Within HSE06+D3, tin(II) fluoroborate (I-4) is found to have a volume of 13.2 Å³ per atom. ZnCoMn5N7 (Cm) was studied in r2SCAN meta-GGA, where its density ρ equals 6.56 g/cm3, its energy relative to competing phases equals 71 meV atom⁻¹, its energy of cohesion equals 4.35 eV/atom and its total DOS at the Fermi energy equals 0.23 per eV per atom. Bi4Pd (Im-3m) was studied in r2SCAN+rVV10, where its B0 equals 66 GPa. Within a fit to the RPA's screening (on r2SCAN's bands), zinc germanium dinitride (I-42d) is found to have a screening parameter of 1.43 Å⁻¹. Within Boltzmann equation in PET-MAD, on a structure that the potential relaxed and DFT didn't, Hf6CsBI14 (Cmce) (temperature: 300) is found to have a wave-like tunneling fraction of κL at 300 K from the Boltzmann transport equation with a machine learning potential of 12.62 %, a four-phonon scattering fraction for heat-carrying phonons at 300 K (BTE, MLIP) of 6.9 %, a MFP below which phonons contribute 50% of κ_lat at 300 K (ML potential, BTE) of 24.9 nm, a lattice thermal conductivity κa at 300 K (Boltzmann transport, ML potential) of 0.59 W/(m·K), a κph,b (300 K, MLIP + BTE) of 0.32 W/(m·K) and a lattice thermal conductivity κL in the c direction at 300 K from the phonon BTE with a machine learning interatomic potential of 0.55 W/(m·K). Within r2SCAN+U, cobalt(IV) oxide (C2/m) is found to have a B0 of 130 GPa. ZnBeSe2 (R3m) (temperature: 300, mass of: Be, mass: 24.3) was studied in Boltzmann equation in r2SCAN+rVV10, with Be's mass set to 24.3, where its directionally averaged κL at 300 K from the r2SCAN phonon BTE with one element's mass altered equals 18.66 W/(m·K), its maximum directional κL at 300 K from the r2SCAN phonon Boltzmann transport equation with one element's mass modified equals 19.53 W/(m·K), its lowest directional κL at 300 K (r2SCAN, phonon BTE, mass of one element altered) equals 16.92 W/(m·K), its lattice thermal conductivity anisotropy κ_max/κ_min at 300 K with one element's mass changed (BTE, r2SCAN) equals 1.15, its isotopically pure average lattice thermal conductivity at 300 K (r2SCAN, BTE, one element's mass changed) equals 20.05 W/(m·K) and its mean phonon Γ/ω at 300 K (r2SCAN BTE, atomic mass of one species altered) equals 0.64 %. Within DD-r2SCANH with spin-orbit coupling, PbNb2O6 (P-3) is found to have a calculated band gap of 4.24 eV. Sn6Cu6Pb3Sr3Ba6Sb2S32 (R3) (element: Sb) was studied in r2SCAN, calibrated, where its δIS(¹²¹Sb) equals 2.00 mm/s. Within r2SCAN+rVV10, (O2)SbF6 (C2/m) is found to have a heat of formation of -1.72 eV/atom. Within r2SCAN, quasi-harmonic to first order, alpha-Y2Si2O7 (P-1) is found to have an average linear CTE at 300 K (r2SCAN) of 5.6 ×10⁻⁶ K⁻¹, a linear thermal expansivity α averaged from 300 K to 1000 K using the r2SCAN meta-GGA of 6.9 ×10⁻⁶ K⁻¹, a thermodynamic Gruneisen parameter γth at T = 300 K from the r2SCAN meta-GGA of 0.94 and an isochoric temperature derivative of pressure at 300 K from r2SCAN of 2.21 MPa/K. In the lab, Y2Si2O7 (C2/m) shows a linear thermal expansion coefficient of 4 10⁻⁶/K (powder, 293.15 to 1473.15 K, high-temperature X-ray diffraction). Within HSE06 hybrid DFT, Al2GeO5 (C2/c) is found to have a heat of formation of -2.59 eV/atom. Mg4W2O9 (C2/c) was studied in r2SCAN+U, where its density ρ equals 6.30 g/cm3 and its energy relative to competing phases equals 64 meV atom⁻¹. MoNb4SiP2 (I4/mcm) (spin-orbit: if heavy) was studied in r2SCAN meta-GGA, where its Allen-Dynes logarithmic average frequency ωln (r2SCAN, any SOC correction included) equals 20.5 meV, its intrinsic London penetration depth from r²SCAN, with any correction for spin-orbit coupling equals 75 nm, its ξ0 (clean limit, r2SCAN + any SOC correction) equals 253 nm, its relative width of the superconducting gap distribution on the Fermi surface in r2SCAN, with any spin-orbit coupling correction equals 26 % and its λ × mean-squared phonon energy from r2SCAN (SOC correction included, if any) equals 273 meV². Within r2SCAN meta-GGA, AlV3Zr2 (P6_3/mmc) is found to have a volume of 17.5 Å³ per atom. MoHfKCsN4 (P2_13) was studied in r2SCAN meta-GGA, where its shear elastic modulus equals 29 GPa and its Young's modulus (Y) equals 75 GPa. Within r2SCAN+rVV10, gallium bismide (P4/nmm) is found to have a shear elastic modulus of 13 GPa and a Young's modulus (Y) of 35 GPa. Within r2SCAN meta-GGA, Sc2AcTmO6 (Pmc2_1) (remark: 4f levels left out) is found to have a calculated band gap of 4.76 eV. Ag2BeSiS4 (I-4) was studied in r2SCAN meta-GGA, where its density ρ equals 4.14 g/cm3, its energy relative to competing phases equals -3 meV atom⁻¹ and its energy of cohesion equals 3.91 eV/atom. Within r2SCAN+rVV10, CuPt-ordered InAs0.5P0.5 is found to have a B0 of 65 GPa. Within r2SCAN+rVV10, SnGeO3 (R-3) is found to have a thermal-conductivity-weighted median phonon mean free path at 300 K from r2SCAN BTE calculations of 199.9 nm, an isotopically pure average lattice thermal conductivity at 300 K (r2SCAN, BTE) of 21.30 W/(m·K) and a four-phonon contribution to the total scattering rate of heat-carrying phonons at 300 K (BTE, r2SCAN) of 3.0 %. TaTi3Li8N8 (P-3m1) was studied in r2SCAN meta-GGA, where its B0 equals 140 GPa. Within r2SCAN+U, Fe5Mn3O12 (R-3) is found to have a heat of formation of -1.80 eV/atom. Within r2SCAN meta-GGA, Ir3Te8 (P2/m) is found to have a ratio of the second-largest to the largest principal plasma energy of 0.93, a flat-surface solar absorptance of 53 %, a plasmonic FOM (−Re ε/Im ε) at 1550 nm of 0.05, a reflectance at 1550 nm of 57 % and a polarization contrast in reflectance at 1550 nm of 10 points. CaBi6S4 (R-3m) was studied in r2SCAN, with independent particles, where its film k at 365 nm equals 2.58 and its 365 nm refractive index (RI) of the film equals 3.78. Within r2SCAN meta-GGA, the (111) surface of DyMgB4 (Cmmm) is found to have a γ_surf of 2.16 J/m^2. GaNaSb4 (F222) was studied in the RPA on the rivals' mixture (on r2SCAN's orbitals), where its ΔE_RPA relative to the competing phase mixture equals 72 meV atom⁻¹. AlB2-type LuB2 (P6/mmm) was studied in r2SCAN meta-GGA, where its √⟨v_F²⟩ equals 7.45 10⁵ m/s, its plasma frequency ωp along a equals 5.93 eV, its plasma energy along the b direction equals 5.93 eV and its ωp (E ∥ c) equals 5.67 eV. Within r2SCAN+rVV10, Ga2CoLi (Fm-3m) is found to have a volume of 12.2 Å³ per atom. Li3LaTi2Nb2O12 (R3) was studied in r2SCAN meta-GGA, where its total magnetic moment per atom equals 0.00 μ_B/atom. Within GGA-PBEsol, YSc7O4 (R3m) is found to have a shear elastic modulus of 48 GPa and a Young's modulus (Y) of 126 GPa. Within r2SCANh, scandium orthotantalate (I4_1/a) (remark: without LO-TO splitting) is found to have an ω_max(Γ) of 877 1/cm.